Crystal & Space group & Case & Method & Remark & Result & experiment \\
\hline
Pt4Ni4Ge3Sn5 & Pm & - & GGA-PBEsol & - & electronic DOS in a window of about ±0.4 eV centered on the Fermi energy 0.441 states/eV per atom & - \\
Ni5AuZn6 & Pmmm & +1% strain along [100], no Poisson relaxation & PW91 & - & electronic DOS in a window of about ±0.4 eV centered on the Fermi energy 0.348 states/eV per atom & - \\
VSnS3Se & P21/m & under uniaxial strain of +1.5% in the [001] direction & PBE+D3(BJ) & - & electronic DOS in a window of about ±0.4 eV centered on the Fermi energy 0.570 states/eV per atom; electron spin polarization in an energy window around E_F 47.46 %; maximum atom-resolved spin moment 0.825 μ_B; strain-induced change in total energy 0.373 meV atom⁻¹; σ (uniaxial, tension positive) 0.351 GPa & - \\
Mn2AlO4 & Imma & - & SCAN & - & electronic DOS in a window of about ±0.4 eV centered on the Fermi energy 0.332 states/eV per atom; maximum atom-resolved spin moment 4.130 μ_B & - \\
B2 MnAu & Pm-3m & - & DFT-LDA & - & electronic DOS in a window of about ±0.4 eV centered on the Fermi energy 0.639 states/eV per atom; maximum atom-resolved spin moment 3.532 μ_B & MnAu (distorted CsCl type, P4/mmm): ordered moment = 3.5 μB (for Mn) \\
HfTiVN3 & P-3m1 & P-3m1 ordering, 33% unlike pairs & GGA-PBEsol & - & electronic DOS in a window of about ±0.4 eV centered on the Fermi energy 0.499 states/eV per atom; relative energy vs. P3m1 ordering -1.319 meV atom⁻¹ & - \\
NbMo2ReS8 & P3m1 & +3% (0001) biaxial strain, out-of-plane dimension fixed & rev-vdW-DF2 & - & electronic DOS in a window of about ±0.4 eV centered on the Fermi energy 0.384 states/eV per atom; electron spin polarization in an energy window around E_F 2.84 %; strain-induced change in total energy 22.35 meV atom⁻¹; avg. in-plane stress (+ = tension) 6.544 GPa & - \\
NaFeO2 & R-3m & ferromagnetic order & rev-vdW-DF2 & doubtful & electronic DOS in a window of about ±0.4 eV centered on the Fermi energy 0.595 states/eV per atom; electron spin polarization in an energy window around E_F -97.09 % & - \\
CoCu4 & P-1 & - & GGA-PBEsol & - & electronic DOS in a window of about ±0.4 eV centered on the Fermi energy 0.794 states/eV per atom; maximum atom-resolved spin moment 1.433 μ_B & - \\
Zr2Nb4C3N3 & P3m1 & - & GGA-PBEsol & - & electronic DOS in a window of about ±0.4 eV centered on the Fermi energy 0.298 states/eV per atom & - \\
WMoB4 & R-3m & under biaxial strain of +0.75% in the (10-10) plane & DFT-LDA & - & electronic DOS in a window of about ±0.4 eV centered on the Fermi energy 0.288 states/eV per atom & - \\
TiTaO4 & Pmn21 & using the TiVO4 cell parameters & GGA-PBE & doubtful & electronic DOS in a window of about ±0.4 eV centered on the Fermi energy 0.415 states/eV per atom; electron spin polarization in an energy window around E_F 19.68 % & - \\
Au9Ag2CuIn3 & P3m1 & 8 GPa & r2SCAN meta-GGA & - & electronic DOS in a window of about ±0.4 eV centered on the Fermi energy 0.291 states/eV per atom & - \\
Au2AlPbO4 & P-6m2 & - & GGA-PBE & - & electronic DOS in a window of about ±0.4 eV centered on the Fermi energy 0.243 states/eV per atom & - \\
HfZrTiN3 & P-3m1 & P-3m1 ordering, 0% unlike pairs & GGA-PBEsol & - & electronic DOS in a window of about ±0.4 eV centered on the Fermi energy 0.336 states/eV per atom; relative energy vs. P3m1 ordering 3.695 meV atom⁻¹ & - \\
W2MoS9 & Cmmm & 1 GPa & DFT-LDA & - & electronic DOS in a window of about ±0.4 eV centered on the Fermi energy 0.624 states/eV per atom & - \\
TiRuNi2Si8 & P2/m & 2 GPa & revTPSS & - & electronic DOS in a window of about ±0.4 eV centered on the Fermi energy 0.307 states/eV per atom & - \\
NiIr & Imma & - & DFT-LDA & - & electronic DOS in a window of about ±0.4 eV centered on the Fermi energy 1.629 states/eV per atom; maximum atom-resolved spin moment 0.000 μ_B & - \\
HfTi6C7 & R-3m & 12 GPa & GGA-PBE & - & electronic DOS in a window of about ±0.4 eV centered on the Fermi energy 0.158 states/eV per atom & - \\
Sr3Fe2O5Br2 & I4/mmm & under biaxial strain of +1.5% in the (001) plane & r2SCAN+rVV10 & not the ground state & electronic DOS in a window of about ±0.4 eV centered on the Fermi energy 0.143 states/eV per atom; electron spin polarization in an energy window around E_F -44.36 %; maximum atom-resolved spin moment 3.679 μ_B; strain-induced change in total energy 4.409 meV atom⁻¹; avg. in-plane stress (+ = tension) 2.659 GPa & unstrained Sr3Fe2O5Br2 (I4/mmm): ordered moment = 4.08 μB (for Fe, 4 K, neutron powder diffraction) \\
NbWAl10 & P312 & +1.5% (0001) biaxial strain, out-of-plane dimension fixed & WC & doubtful & electronic DOS in a window of about ±0.4 eV centered on the Fermi energy 0.320 states/eV per atom & - \\
NbSnS4 & P2/m & using the VSnS4 cell parameters & PBE+D3(BJ) & - & electronic DOS in a window of about ±0.4 eV centered on the Fermi energy 0.351 states/eV per atom & - \\
RhCo3 & P-6m2 & 5 GPa & GGA-PBEsol & - & electronic DOS in a window of about ±0.4 eV centered on the Fermi energy 1.131 states/eV per atom; maximum atom-resolved spin moment 1.593 μ_B & - \\
Mn2PdNiSb2 & P-62m & - & GGA-PBEsol & - & electronic DOS in a window of about ±0.4 eV centered on the Fermi energy 0.637 states/eV per atom; electron spin polarization in an energy window around E_F -24.25 %; maximum atom-resolved spin moment 3.560 μ_B & - \\